DFT results

At the HSE06 level, NiNbO$_{4}$(110) in I4$_{1}$md, no. 109 (9.3 Å thick layer) shows a calculated bandgap energy of 1.29 eV.
According to HSE06, the (11-20) surface of MnNiSn in P63/mmc (8.6 Å film) has a calculated bandgap energy of 0.00 eV.
At the HISS level, Ni$_{6}$GaAl$_{5}$(010) in Cmmm, no. 65 (18.3 Å thick layer) shows a calculated bandgap energy of 0.00 eV.
According to HSE06, TaPt$_{2}$Se$_{3}$Te$_{3}$(010) in Cm, no. 8 (5.8 Å thick layer) has a calculated bandgap energy of 0.00 eV.
Experimentally, bulk CaF2 (Fm-3m) has a band gap of 12.0 eV. According to HSE06, the (311) surface of CaF2 in Fm-3m (4.9 Å film) has a calculated bandgap energy of 6.95 eV.
According to r2SCAN, Ru$_{3}$Pt$_{2}$Ni(11$\bar{2}$0) in P3m1, no. 156 (5.4 Å thick layer) has a calculated bandgap energy of 0.00 eV.
According to HSE06, Fe$_{5}$Si(11$\bar{2}$0) in P$\bar{3}$m1, no. 164 (3.9 Å thick layer) has a calculated bandgap energy of 0.00 eV.
According to HSE06, InGa$_{4}$BAs$_{6}$ in Pm, no. 6 has a calculated bandgap energy of 0.81 eV.
At the HSE12 level, Hf$_{5}$In(10$\bar{1}$0) in P$\bar{6}$2m, no. 189 (18.8 Å thick layer) shows a calculated bandgap energy of 0.00 eV.
According to rev-vdW-DF2, Pd$_{3}$Ag$_{2}$Sn(001) in P2/m, no. 10 (20.8 Å thick layer) has a calculated bandgap energy of 0.00 eV.
At the r2SCAN level, CoNiSi(001) in Pnma, no. 62 (10.5 Å thick layer) shows a calculated bandgap energy of 0.00 eV.
According to HSE06, ScSnO$_{2}$(11$\bar{2}$0) in R$\bar{3}$m, no. 166 (9.6 Å thick layer) has a calculated bandgap energy of 0.00 eV.
At the HSE06 level, ordered Mg$_{0.4}$Hg$_{0.2}$Zn$_{0.4}$Se(11$\bar{2}$0) in R3m, no. 160 (4.1 Å thick layer) shows a calculated bandgap energy of 3.05 eV.
According to AM05, CuPtSb(110) in F$\bar{4}$3m, no. 216 (12.9 Å thick layer) has a calculated bandgap energy of 0.00 eV.
According to MS-PBEl, MgLaCuZn in F$\bar{4}$3m, no. 216 has a calculated bandgap energy of 0.00 eV.
At the HISS level, the (110) surface of TiRuRhIn in F-43m (8.8 Å film) shows a calculated bandgap energy of 0.00 eV.